DFT (LDA) run on monoclinic VCl₂ in C2/m, +4.5% shear strain between [010] and [001] finished: magnetic moment per atom = 0.00 μ_B/atom
PBEsol+U+SOC run on tetragonal EuC₂ in I4/mmm, +3% biaxial strain in the (001) plane (remark: doubtful: the result may owe much to the strain of another method's geometry) finished: magnetic moment per atom = 2.29 μ_B/atom [experimental value: unstrained EuC2 (C2/c): saturation moment per atom 2.233 μB (ceramic, 2.5 K, vibrating sample magnetometry up to 14 T)]
DFT-PBEsol run on orthorhombic Mn₃Sn₂Al in Cmmm (remark: not the ground state; doubtful: two programs disagree under PBEsol) finished: magnetic moment per atom = 1.15 μ_B/atom
DFT-HSE06 run on cubic Co₂GaGe in Fm3̄m, +4.5% biaxial strain in the (001) plane finished: magnetic moment per atom = 0.48 μ_B/atom